{"formula": "MgCuAl2", "case": "(001) thin film, about 7 Å thick, with Si for the outermost Al", "xc": "PBE", "electron work function [eV]": 3.51}
{"formula": "GeBi2S2Te2", "case": "P substituting for S (6-fold site) in a sheet, 1 in 8", "xc": "LDA", "remark": "doubtful", "electron work function [eV]": 5.77}
{"formula": "Mo2C", "sg": "Pbcn", "case": "(001) surface, 7.8 Å film", "xc": "LDA", "electron work function [eV]": 4.00, "lab value": "Mo2C (phase not stated): work function 4.74 eV"}
{"formula": "AuGa", "case": "(001) thin film, about 13 Å thick", "xc": "PBEsol", "electron work function [eV]": 4.36}
{"formula": "(11-20)-oriented ordered W0.25Mo0.75N surface", "sg": "P-6m2", "case": "7.1 Å film", "xc": "PBEsol", "electron work function [eV]": 4.40}
{"formula": "(010)-oriented Ta2WCN2 surface", "sg": "Amm2", "case": "13.2 Å film", "xc": "PBEsol", "electron work function [eV]": 4.27}
{"formula": "(10-10)-oriented 1T-PdTe2 surface", "case": "14.0 Å film", "xc": "PBE", "electron work function [eV]": 4.74}
{"formula": "(010)-oriented Ba2AlAs surface", "sg": "Amm2", "case": "5.1 Å film", "xc": "PBE", "electron work function [eV]": 2.41}
{"formula": "MoPI", "sg": "P63mc", "case": "atomically thin sheet, 3 layers", "xc": "LDA", "remark": "doubtful", "electron work function [eV]": 5.34}
{"formula": "(11-20)-oriented Sn2Si3C2Ge3 surface", "sg": "R3m", "case": "5.6 Å film", "xc": "LDA", "electron work function [eV]": 4.82}
{"formula": "(101)-oriented CuAu-type NaBi surface", "case": "11.3 Å film", "xc": "PBE", "electron work function [eV]": 3.48}
{"formula": "(010)-oriented TiW surface", "sg": "Cmmm", "case": "11.3 Å film", "xc": "r²SCAN", "electron work function [eV]": 4.57}
{"formula": "(10-10)-oriented Hf2CN surface", "sg": "P-3m1", "case": "11.0 Å film", "xc": "PBE", "electron work function [eV]": 3.38}
{"formula": "(110)-oriented B2 LaZn surface", "case": "13.3 Å film", "xc": "PBE", "electron work function [eV]": 3.05}
{"formula": "(010)-oriented Ta5NbC6 surface", "sg": "C2/m", "case": "14.3 Å film", "xc": "PBE", "electron work function [eV]": 4.10}
{"formula": "NiCu2Al3", "case": "(10-10) film, about 7 Å thick ({211} on the underlying cubic axes)", "xc": "r²SCAN", "electron work function [eV]": 4.40}
{"formula": "(11-20)-oriented HfWN2 surface", "sg": "P-6m2", "case": "7.3 Å film", "xc": "PBEsol", "electron work function [eV]": 4.28}
{"formula": "(110)-oriented Li3Ag surface", "sg": "Fm-3m", "case": "11.3 Å film", "xc": "PBEsol", "electron work function [eV]": 3.31}
{"formula": "(111)-oriented L12 PtNi3 surface", "case": "8.3 Å film", "xc": "PBEsol", "electron work function [eV]": 5.35}
{"formula": "(10-10)-oriented ordered Zr0.5Ti0.5N surface", "sg": "R-3m", "case": "4.5 Å film", "xc": "PBEsol", "electron work function [eV]": 3.56}
{"formula": "(110)-oriented Al surface", "case": "12.8 Å film", "xc": "PBEsol+D3(BJ)", "electron work function [eV]": 4.21, "lab value": "work function 4.28 eV (fcc, (110) face)"}
{"formula": "(100)-oriented TiNbSi2 surface", "sg": "Immm", "case": "5.4 Å film", "xc": "PBEsol", "electron work function [eV]": 3.88}
{"formula": "1T-CrTe2", "sg": "P-3m1", "case": "atomically thin sheet, 2 layers", "xc": "PW91", "electron work function [eV]": 5.12}
{"formula": "InTe", "case": "neutral In vacancy in a sheet, 36-atom cell", "xc": "r²SCAN+rVV10", "electron work function [eV]": 5.50}